Simulation summary

crystal & symmetry & system & functional & result & expt. \\
\hline
BaSiBi$_2$ & P-1 & - & DFT-r2SCAN & ΔE$_f$ -0.5 eV atom⁻¹ & - \\
iron(III) fluoride (FeF$_3$) & P6/mmm & - & DFT-r2SCAN & bulk modulus B$_0$ 85 GPa & FeF3 (R-3c): bulk modulus 14 GPa (time-of-flight neutron powder diffraction to 8.28 GPa) \\
CoNi & P-3m1 & double counting: fixed, bands: pbesol, kelvin: 600 & PBEsol+DMFT at 600 K with a fixed double counting & magnetic-ion PDOS normalized to the total DOS at the poorer DMFT gap edge (0 when the gap is absent or determined by a wide band) 0.00 % & - \\
BaZn$_2$S$_3$ & P4$_2$/mnm & - & DFT-r2SCAN & density ρ 4.48 g/cc; energy above the lowest-energy combination of other phases 73 meV/atom; cohesive energy E$_c$ 3.71 eV atom⁻¹ & - \\
Hf4Ta2ReC3N2 & P63/mmc & - & DFT-r2SCAN & ΔE$_f$ -1.1 eV atom⁻¹ & - \\
MgZnO2 & P3m1 & - & AFQMC on cohesion (against r2SCAN) & auxiliary-field quantum Monte Carlo correction to the cohesive energy -0.02 eV atom⁻¹ & - \\
yttrium monocarbide (YC) & Pna2$_1$ & - & r2SCAN+rVV10 & mean atomic volume 17 A^3/atom & - \\
Ag$_2$InAlO$_4$ & Pbcm & - & DFT-r2SCAN & ΔE$_f$ -1.7 eV atom⁻¹ & - \\